Task: estimate the DFT-r2SCAN result for ScYTeSe [R3m].
Answer: atomic volume 25 A^3/atom

Task: estimate the DFT-PBEsol result for LaYAc2Sb2 [P-4m2].
Answer: atomic volume 33 A^3/atom

Task: estimate the r2SCAN+rVV10 result for Sr3Ga2As4 [C2/c].
Answer: atomic volume 27 A^3/atom

Task: estimate the r2SCAN+rVV10 result for germanium ditelluride [I4̄2d].
Answer: atomic volume 34 A^3/atom

Q: What does r2SCAN+rVV10 give for calcium hydroxychloride [P6₃mc]?
A: The atomic volume is 16 A^3/atom.

Task: estimate the DFT-r2SCAN result for LuLaS₃ [Pnma].
Answer: atomic volume 24 A^3/atom

Q: What does DFT-r2SCAN give for ZnCaSi₂ [Cmcm]?
A: The atomic volume is 19 A^3/atom.

Task: estimate the optB86b-vdW result for AgTe3 [R-3m].
Answer: atomic volume 28 A^3/atom
Measurements on AgTe3 (R3m) find a volume of 28.44 Å³/atom (diffraction).